Crystal & Symmetry & Theory & Volume per atom [Å³/atom] & experiment \\
\hline
Cr1 O7 Ru1 Y2 & Imma & r2SCAN+U & 11.7 & - \\
K3 Pr2 Se6 Tb1 & C2/m & r2SCAN+rVV10 & 30.2 & - \\
K4 O8 Pu3 Sc1 & R-3m & r2SCAN meta-GGA & 16.4 & - \\
KAg2NpCl8 & P-1 & r2SCAN+rVV10 & 27.1 & - \\
C6H9BrN4O & P-1 & r2SCAN+rVV10 & 10.3 & volume = 10.99 Å³/atom (223 K, diffraction) \\
F7 Fr3 Ni2 & I4/mmm & r2SCAN+U & 17.9 & - \\
Ca1 Si2 Sr2 & Immm & r2SCAN meta-GGA & 29.4 & - \\
B1 Zr2 & R3m & r2SCAN meta-GGA & 17.1 & - \\
Rh3 V1 & Pmmn & r2SCAN meta-GGA & 13.4 & Rh3 V1 (Pm-3m): volume = 13.55 Å³/atom (diffraction) \\
CoNi2Ga6 & P-3m1 & r2SCAN meta-GGA & 14.8 & - \\
La1 Mg3 Pd1 & P21/m & r2SCAN meta-GGA & 23.9 & - \\
ordered Hf0.25Zr0.75Sb & P3m1 & r2SCAN meta-GGA & 24.8 & - \\